{"compound": "AgGaS2", "space_group": "P-4m2", "method": "optPBE-vdW", "bulk modulus [GPa]": 59, "lab value": "AgGaS2 (I-42d): bulk modulus = 60 GPa (isothermal, static compression)"}
{"compound": "BeCu₂SiSe₄", "space_group": "No. 38", "method": "rMS-RPBEl", "remark": "doubtful: it includes the strain energy of another functional's geometry", "formation energy [eV per atom]": -0.3}
{"compound": "Mo-W-Rh-Co compound MoWRhCo", "space_group": "No. 47", "system": "1 + 1 superlattice", "method": "DFT-r2SCAN", "formation energy [eV per atom]": 0.0}
{"compound": "Fe2Co4AlGa", "space_group": "P4/nmm", "system": "2 + 2 superlattice", "method": "MACE-MPA-0 (machine-learned potential)", "volume [Å³ per atom]": 12}
{"compound": "NaLiB₂C₂", "space_group": "No. 164", "system": "3 + 3 superlattice", "method": "DFT-PBEsol", "hole mass (harmonic mean over directions) [m_e]": 0.589}
{"compound": "Ta-Co-Ni-Al compound TaCoNiAl", "space_group": "No. 156", "system": "3 + 3 superlattice", "method": "EAM (force field)", "shear modulus (Hill average) [GPa]": 21.29, "Young's modulus (Hill average) [GPa]": 60.61, "Poisson's ratio (Hill average)": 0.423, "longitudinal speed of sound in a polycrystal [km/s]": 4.030, "transverse speed of sound in a polycrystal [km/s]": 1.470, "elastic Debye temperature [K]": 207.6}
{"compound": "GeP", "system": "two-dimensional structure, two layers, parallel, P over a deeper P", "method": "HSE06+D3", "computed smallest direct gap [eV]": 2.551, "binding energy of the two layers [J/m²]": 0.199}
{"compound": "Hf₂V₄AsP", "space_group": "No. 38", "system": "1 + 1 superlattice", "method": "DFT-r2SCAN", "density of states within about 0.4 eV of the Fermi level [states/eV per atom]": 0.531}
{"compound": "Hg₂Cd₂S₂TeSe", "space_group": "No. 160", "system": "1 + 1 superlattice", "method": "DFT-r2SCAN", "volume [Å³ per atom]": 29}
{"compound": "Ti-Mo-Cu compound TiMoCu", "space_group": "No. 129", "method": "DFT-HSE06", "formation energy [eV per atom]": -0.1}
{"compound": "samarium scandium phosphide (SmScP₂)", "space_group": "No. 166", "method": "DFT (LDA)", "density of states within about 0.4 eV of the Fermi level [states/eV per atom]": 2.294, "spin polarisation near the Fermi level [%]": 88.82, "largest spin moment on one atom [μB]": 5.311}
{"compound": "BaSbO₃", "space_group": "No. 12", "method": "SCAN", "remark": "doubtful: it includes the strain energy of another functional's geometry", "formation energy [eV per atom]": -2.3}
{"compound": "Cr-Ir-Ni compound CrIrNi", "space_group": "No. 11", "method": "DFT-PBEsol", "density of states within about 0.4 eV of the Fermi level [states/eV per atom]": 0.877}
{"compound": "Ir-Sn-Pb compound Ir₂SnPb", "space_group": "No. 187", "method": "vdW-DF-cx", "density of states within about 0.4 eV of the Fermi level [states/eV per atom]": 0.489}
{"compound": "Zr-Rh compound Zr₂Rh", "space_group": "No. 139", "method": "DFT-PBEsol", "volume [Å³ per atom]": 19}
{"compound": "Ba-Sr-Zn-Bi compound BaSrZn₄Bi₄", "space_group": "No. 123", "system": "1 + 1 superlattice", "method": "DFT-PBEsol", "remark": "doubtful: the k-mesh, or the interpolation on it, may be too coarse", "density of states within about 0.4 eV of the Fermi level [states/eV per atom]": 0.300}
{"compound": "pyrite-type RuTe₂", "method": "PET-OMat-S (machine-learned potential)", "volume [Å³ per atom]": 22, "lab value": "volume = 21.75 Å³/atom (diffraction)"}
{"compound": "Ti-Ag-Au compound Ti₂AgAu", "space_group": "No. 25", "system": "1 + 1 superlattice", "method": "DFT (LDA)", "remark": "doubtful: the result may owe much to the strain of another method's geometry", "net magnetic moment [μB per atom]": 0.3}
{"compound": "Zr-Tl-Cd compound ZrTl₃Cd₃", "space_group": "No. 166", "system": "1 + 1 superlattice", "method": "r2SCAN-L", "density of states within about 0.4 eV of the Fermi level [states/eV per atom]": 0.366}
{"compound": "yttrium lutetium chromium oxide (YLuCr₂O₈)", "space_group": "No. 119", "system": "1 + 1 superlattice", "method": "DFT-HSE06", "largest spin moment on one atom [μB]": 0.999}
{"compound": "Cu-Ir-Al compound CuIrAl₄", "space_group": "No. 123", "system": "1 + 1 superlattice", "method": "DFT-HSE06", "density of states within about 0.4 eV of the Fermi level [states/eV per atom]": 0.338}
{"compound": "calcium indium sulfide (Ca₂In₂S₅)", "system": "two-dimensional structure, two layers, parallel, S over a deeper S", "method": "GW (G0W0@r2SCAN)", "computed band gap [eV]": 2.3}
{"compound": "TaNbV2Cr2", "space_group": "P-4m2", "system": "2 + 2 superlattice", "method": "DFT-PBEsol", "volume [Å³ per atom]": 14}
{"compound": "BiTaO4", "space_group": "I41/amd", "method": "DFT (LDA)", "remark": "doubtful: it includes the strain energy of another functional's geometry", "formation energy [eV per atom]": -2.4}